crystal  space group  experiment  functional  result
HfMoCo4  F-43m  -  DFT (PBEsol)  formation enthalpy -0.17 eV atom⁻¹
SnGeTe2  R3m  -  rev-vdW-DF2  formation enthalpy -0.22 eV atom⁻¹
SnO2  P6222  SnO2 (P42/mnm): volume 11.91 Å³/atom (diffraction)  DFT (PBE)  volume 23.3 Å³/atom
HfPdTe2S2  P2/m  -  DFT (r2SCAN)  crystal density 6.915 g/cm³; average distance from each atom to its closest neighbor 2.590 Å; a-axis length 6.080 Å; b-axis length 3.747 Å; lattice constant c 6.371 Å; conventional unit-cell parameter β 91.50 deg